DFT results

Mg4SnSiO8 (space group P3m1, trigonal), uniaxial strain ∥ [0001]: +1.5% by PBEsol -> hole mass (harmonic mean over directions) 3.570 m_e, energy relative to the unstrained cell 2.016 meV/atom, uniaxial stress, positive in tension 4.057 GPa
1T-SnSSe, +3.6% axial strain along [11-20] at fixed cross-section by HSE06 -> computed smallest direct gap 1.682 eV
GeSi2 (space group I-4m2, tetragonal), uniaxial strain ∥ [001]: -1% by PBE -> hole mass (harmonic mean over directions) 0.181 m_e
GeSi2N4 (space group R3m, rhombohedral), uniaxial strain ∥ [1-100]: -2.4% by PBE -> lattice constant a 5.542 Å, lattice constant c 13.91 Å, density 4.904 g/cm³, mean distance to the nearest neighbour 1.848 Å, shortest distance from N to its first shell of neighbours 1.785 Å, longest distance from N to its first shell of neighbours 1.989 Å
AlB5N6 (space group Cm, monoclinic), -1.2% biaxial strain parallel to (100) by LDA -> longest distance from N to its first shell of neighbours 1.809 Å, strain normal to the (100) plane 0.477 %
Ru3Rh (space group P-6m2), -1.5% biaxial strain in the (0001) plane by r2SCAN -> lowest optical phonon at the zone centre (negative if imaginary) 125.2 cm⁻¹
HfTi5C3N3 (space group Pm, monoclinic), applied [001]–[010] shear of +3% by WC -> density of states within about 0.4 eV of the Fermi level 0.309 states/eV per atom, energy relative to the unstrained cell 5.898 meV/atom, shear stress 6.275 GPa
rock-salt rubidium bromide (space group Fm-3m, cubic) by r2SCAN (remark: without LO-TO splitting) -> highest zone-center phonon frequency 88 cm⁻¹ [experimental value: RbBr (Fm-3m): highest zone-centre phonon = 88 cm⁻¹ (film, far-infrared transmission)]
ordered Sn1.5Ge3.5C (space group Cm, monoclinic) by PBEsol -> volume 22 Å³ per atom
ordered Cd0.75Zn0.25S (space group Cm, monoclinic) by HSE06@PBE -> computed smallest direct gap 2.143 eV
RbCuTe (space group P4/nmm), -0.5% biaxial strain in the (001) plane by HSE06 -> computed band gap 1.2 eV
hafnium disulfide, isolated sheet, ΔL/L_0 = +3% along the in-plane direction orthogonal to a shortest lattice vector, other dimensions clamped by HSE06 -> computed smallest direct gap 2.789 eV
KNaCo4Se4 (space group C2/m, monoclinic), -1.5% biaxial strain parallel to (001) by PBE -> volume 19 Å³ per atom
Mo (space group Im-3m) by r2SCAN -> volume 16 Å³ per atom [experimental value: volume = 15.57 Å³/atom (diffraction)]
MgCd3Zn2O6 (space group P3m1), P3m1 order with 25% unlike pairs by PBE -> volume 15 Å³ per atom
GaB5P6 (space group Cm, monoclinic) by PBE -> shortest distance from P to its first shell of neighbours 1.927 Å, longest distance from P to its first shell of neighbours 2.253 Å
Li2CdGeO4 (space group C2/m, monoclinic) by HSE06@PBE -> computed band gap 3.6 eV
BST50 (space group Fm-3m, cubic) by WC -> formation energy -3.4 eV per atom
tungsten disulfide, isolated sheet, ε_biax = +1% in plane by PBE -> energy relative to the unstrained cell 3.026 meV/atom, mean in-plane stress, positive in tension 1.707 N/m
SrZrO3 (space group P4mm) by LDA -> formation energy -3.8 eV per atom [experimental value: SrZrO3 (Pnma): formation enthalpy = -3.665 eV/atom (298 K)]
cesium fluoride (space group F-43m, cubic) by PBEsol -> computed smallest direct gap 5.254 eV
NbPtSSe3 (space group P3m1, trigonal) by PBE+D3(BJ) -> volume 20 Å³ per atom
C15 ScIr2 (space group Fd-3m, cubic), +0.8% biaxial strain parallel to (110) by PBE -> density 13.90 g/cm³, mean distance to the nearest neighbour 2.765 Å, shortest distance from Ir to its first shell of neighbours 2.602 Å, longest distance from Ir to its first shell of neighbours 2.639 Å, strain normal to the (110) plane -0.615 %
B4N3P (space group Cm, monoclinic), -0.75% biaxial strain parallel to (001) by PBE -> volume 7 Å³ per atom